B3LYP predicts that Cs2MnNiI6 (P-3m1) has a theoretical bandgap energy of 2.6 eV.
PBEsol predicts that Sn₂Si₃ (Cm, #8) has a shortest Sn nearest-neighbour distance of 2.572 Å and a distance from tin to the furthest atom in its first coordination sphere of 2.807 Å.
LDA gives SiGe (R-3m, #166) (ε_biax = +2% in the (10-10) plane) a cell volume per atom of 21 Å³ per atom.
r2SCAN gives LiFeF₄ (P2₁/c, #14) a maximum local spin moment of 4.270 Bohr magnetons.
Measurements on BaMnSb2 (I4/mmm) at ambient pressure find a volume of 31.22 Å³/atom (diffraction). r2SCAN predicts that BaMnSb₂ (I-4m2, #119) (external pressure of 8 GPa) has a cell volume per atom of 27 Å³ per atom.
Experimentally, Mg0.25Zn0.75O (alloy, wurtzite, P63mc) has a band gap of 3.8 eV (film, 300 K, optical absorption). GW (G0W0 from PBE) gives MgZn₃O₄ (Pm, #6) (external pressure of 2 GPa) a theoretical bandgap energy of 2.5 eV.
SevenNet-0 (machine-learned potential) gives ScInO₃ (R-3, #148) a G_VRH of 61.46 GPa, a VRH Young's modulus of 163.4 GPa, a C11 of 262.1 GPa, a C12 of 140.7 GPa, a C13 of 110.3 GPa and a C33 of 208.4 GPa.
MACE-MPA-0 (machine-learned potential) gives Li₂PbO₃ (Cmc2₁, #36) (remark: without LO-TO splitting) a top zone-centre optical mode of 585 1/cm.
PBEsol predicts that CdZnTe2 (P3m1) has a Debye temperature from elastic wave velocities of 184.5 K.
PBEsol predicts that Mo₂CrN₃ (P-6m2, #187) has a length of lattice vector a of 2.797 Å, a c of 8.196 Å, a crystallographic density D_x of 8.551 g/cm³ and an average nearest-neighbor distance ⟨d_NN⟩ of 2.100 Å.
rVV10 gives NbWAl10 (P312) (+2% biaxial strain in the (0001) plane) (remark: doubtful) an electronic DOS in a window of about ±0.4 eV centered on the Fermi energy of 0.307 states/eV per atom.
PBEsol gives Sb2SeTe2 (C2/m) (+0.5% biaxial strain in the (001) plane) a length of lattice vector a of 19.93 Å, a b-axis lattice constant of 4.209 Å, a c of 7.217 Å, a crystallographic density D_x of 6.406 g/cm³, an average nearest-neighbor distance ⟨d_NN⟩ of 2.892 Å and a shortest Te nearest-neighbour distance of 2.980 Å.
PBEsol gives a 2D form of Mg₄I₅Br₃ (+4.5% equibiaxial in-plane strain) a theoretical min. direct gap of 3.758 eV.
rigid-ion Morse (force field) predicts that GeSiO4 (C2) (+3% biaxial strain in the (010) plane) has a cell volume per atom of 18 Å³ per atom.
r2SCAN predicts that CaAl₂SnO₆ (R32, #155) has a theoretical bandgap energy of 1.7 eV.
PBE+U predicts that EuOs4Pb12 (Im-3) has a cell volume per atom of 29 Å³ per atom.
LAK predicts that Mg₅S₄Se (I-4m2, #119) has a theoretical bandgap energy of 4.0 eV.
PBE gives a 2D form of Bi₄Te₃Se₃ (+0.75% equibiaxial in-plane strain) an electron affinity (EA) of 4.9 eV.
PET-OMat-S+D3(BJ) (machine-learned potential) predicts that Sc₃InN₄ (P-43m, #215) (ε_biax = -0.5% in the (111) plane) has a cell volume per atom of 15 Å³ per atom.
GW (G0W0 from PBE) predicts that InAl₂N₃ (P3m1, #156) has a theoretical min. direct gap of 2.098 eV.
PBEsol predicts that B1 BaTe (remark: without LO-TO splitting) has a top zone-centre optical mode of 96 1/cm.
r2SCAN predicts that Ni₃Ag₃Sn₂ (P-4m2, #115) has an electronic DOS in a window of about ±0.2 eV centered on the Fermi energy of 0.504 states/eV per atom.
PBEsol predicts that BaSrZr₂O₆ (Amm2, #38) has a cell volume per atom of 14 Å³ per atom.
PBEsol gives Ti₂NbVN₄ (R3m, #160) (ε_biax = +1.5% in the (10-10) plane) an electronic DOS in a window of about ±0.2 eV centered on the Fermi energy of 0.517 states/eV per atom, a total energy per atom referenced to zero strain of 7.456 meV/atom and a mean in-plane stress (negative in compression) of 8.375 GPa.